DFT-r2SCAN predicts that the barium titanium selenide BaTiSe$_{3}$ (space group Amm2, orthorhombic) has a volume of 27 Å³ per atom.
MACE-MPA-0 (machine-learned potential) predicts that Ti4In2CO (space group P-3m1) (-0.5% biaxial strain in the (0001) plane) has a volume of 15 Å³ per atom.
DFT-PBE predicts that the calcium molybdenum tungsten oxide Ca$_{2}$MoWO$_{8}$ (space group I$\bar{4}$, tetragonal) has a volume of 13 Å³ per atom.
Tersoff (force field) predicts that GeSi$_{2}$ (space group C2/c, monoclinic) (-3.6% biaxial strain parallel to (001)) has a volume of 20 Å³ per atom.
MACE-MPA-0 (machine-learned potential) gives LuVIn intermetallic (space group Fmm2, orthorhombic) (-1.5% biaxial strain parallel to (010)) a volume of 21 Å³ per atom.
DFT-PBE gives Ni$_{4}$MnCu$_{3}$ intermetallic (space group I4/mmm, tetragonal) a volume of 12 Å³ per atom.
PET-OMat-S (machine-learned potential) gives InGa2P3 (space group P3m1) a volume of 23 Å³ per atom.
DFT-PBEsol predicts that ordered AlP$_{0.75}$As$_{0.25}$ (space group Amm2, orthorhombic) (under uniaxial strain of +2.4% in the [010] direction) has a volume of 21 Å³ per atom.
SevenNet-0+D3(BJ) (machine-learned potential) predicts that the lutetium tantalum oxide LuTaO$_{4}$ (space group P2/c, monoclinic) has a volume of 12 Å³ per atom. As measured, it has a volume of 11.92 Å³/atom (diffraction).
DFT (LDA) gives Al$_{4}$P$_{2}$AsSb (space group Pmm2, orthorhombic) a volume of 22 Å³ per atom.
GFN1-xTB (tight binding) predicts that SnGeSi (space group C2/m, monoclinic) (-0.5% biaxial strain parallel to (001)) has a volume of 26 Å³ per atom.
DFT-r2SCAN gives the calcium cadmium zinc sulfide CaCdZn$_{6}$S$_{8}$ (space group P$\bar{4}$2m, tetragonal) a volume of 22 Å³ per atom.
DFT-r2SCAN gives tetragonal WO$_{3}$ (space group P4/nmm, tetragonal) a volume of 14 Å³ per atom. In the lab, WO3 (P4/nmm) shows a volume of 13.83 Å³/atom (diffraction).
SCAN predicts that NbMoC2 (space group Pmm2) (-0.5% biaxial strain in the (001) plane) has a volume of 11 Å³ per atom.
PBE+D3(BJ) predicts that rock-salt LuS (space group Fm-3m) has a volume of 19 Å³ per atom. Experimentally, it has a volume of 19.21 Å³/atom (diffraction).
PET-OMat-S (machine-learned potential) predicts that ordered Si$_{0.5}$Ge$_{2.5}$P$_{4}$ (space group Pm, monoclinic) has a volume of 23 Å³ per atom.